Computed values

Compound	Symmetry	System	expt.	Theory	Volume [Å3/atom]
trigonal Hf₃MoS₅Te₃	No. 156	-	-	rev-vdW-DF2	23.5
kyanite (Al2SiO5)	P-1	+1% biaxial strain in the (001) plane	unstrained Al2SiO5 (P-1): volume 9.19 Å³/atom (diffraction)	PET-MAD-S 1.6 (machine-learned potential)	9.3
hexagonal HfNi₇	No. 187	-	-	DFT-r2SCAN	11.6
Y4CoCuPd	P2/m	-	-	DFT-PBEsol	21.9
Ti2Co5NiAl4	I4/mmm	-	-	DFT-HSE06	11.8
orthorhombic CoPt₆Fe₅	No. 65	at 10 GPa	-	EAM (force field)	12.3
SC16 GaAs	Pa-3	+2.4% biaxial strain in the (001) plane	unstrained GaAs (F-43m): volume 22.59 Å³/atom (diffraction)	r2SCAN+D3(BJ)-ATM	21.5
triclinic C₁₀H₁₂N₂O₈S₂	No. 2	+1% biaxial strain parallel to (001)	unstrained C10H12N2O8S2 (P-1): volume 10.53 Å³/atom (diffraction)	PET-OMat-S+D3(BJ) (machine-learned potential)	10.4
orthorhombic MgLa₃N	No. 47	-3% biaxial strain parallel to (010)	-	DFT-r2SCAN	27.0
hexagonal ordered Si₀.₅Sn₀.₅	No. 186	+2% biaxial strain parallel to (0001)	-	DFT-r2SCAN	28.1
tetragonal Ba₂OTe	No. 129	-2% biaxial strain parallel to (001)	unstrained Ba2OTe (P4/nmm): volume 31.49 Å³/atom (200 K, diffraction)	GAM	33.2
monoclinic Ba₃Cu₆SiGe₂	No. 12	+2.25% biaxial strain parallel to (001)	-	DFT-PBEsol	21.9
orthorhombic Ta₃WAl₁₂	No. 71	+3% biaxial strain parallel to (001)	-	SevenNet-l3i5 (machine-learned potential)	16.3
monoclinic MoW₆	No. 12	at 12 GPa	-	WC	15.2
tetragonal EuAgSeF	No. 129	-	volume 19.89 Å³/atom (293 K, diffraction)	DFT-PBEsol	18.7
In3GaPAs3	Cm	+1% biaxial strain in the (001) plane	-	DFT-r2SCAN	26.6